DFT results

## hexagonal lithium phosphide, +1% biaxial strain in the (11-20) plane
DFT-PBEsol results
total energy per atom referenced to zero strain: 0.890 meV/atom
average in-plane stress (tensile positive): 0.986 GPa

## Cd$_5$HgS$_6$ in P3m1, No. 156, +2.25% shear strain between [0001] and [11-20]
HSE06@PBE results
computed minimum vertical band gap: 1.543 eV

## rubidium tin bromide in Pm$\bar{3}$m, No. 221
PET-OMat-S (machine-learned potential) results
ΔE$_f$: -1.31 eV atom⁻¹

## ZrGeSi4N8 in Pm
DFT-PBE results
mean Zr-site bond distance (CN = 4): 2.014 angstrom

## AlGa$_2$PSb$_2$ in Imm2, No. 44
DFT-PBE results
density ρ: 4.565 g/cm³
mean nearest-neighbour (NN) spacing: 2.559 angstrom
a: 4.223 angstrom
b: 4.237 angstrom
unit-cell edge length c: 17.93 angstrom
mean P-site bond distance (CN = 4): 2.474 angstrom

## GeO$_8$Sc$_4$ in C2/m, No. 12
SevenNet-l3i5+D3(BJ) (machine-learned potential) results
V/N: 12.1 Å³ per atom

## ordered Hf$_{0.5}$Zr$_{0.5}$C in Imma, No. 74
LAK results
remark: doubtful: it includes the strain energy of another functional's geometry
ΔE$_f$: -1.00 eV atom⁻¹

## In2Ga2P3As in R3m, +2% uniaxial strain along [0001]
PET-OMat-S (machine-learned potential) results
total energy per atom referenced to zero strain: 3.411 meV/atom
uniaxial stress σ (positive in tension): 2.226 GPa

## CFKO$_3$Sr in P$\bar{6}$m2, No. 187, +3% uniaxial strain along [0001]
DFT-PBEsol results
computed energy band gap: 4.07 eV
experiment: unstrained CFKO3Sr (P-6m2): optical gap 6.36 eV (single crystal, UV transmission cut-off wavelength)

## CdF$_3$H$_3$Ti in Pmmm, No. 47, +2.4% uniaxial strain along [010]
DFT-PBEsol results
near-Fermi-level density of states (DOS, window half-width ≈ 0.2 eV): 0.137 states/eV per atom
spin polarisation in the vicinity of the Fermi level: 65.75 %
max. atomic spin moment m$_s$: 0.320 μ_B
total energy per atom referenced to zero strain: 4.604 meV/atom
uniaxial stress σ (positive in tension): 4.496 GPa

## GaAlAs2 in P3m1
DFT-PBE results
computed minimum vertical band gap: 0.832 eV

## CsCl-type RuTi, -0.8% biaxial strain in the (001) plane
DFT-PBE results
remark: without LO-TO splitting
highest Γ-point phonon frequency: 226 1/cm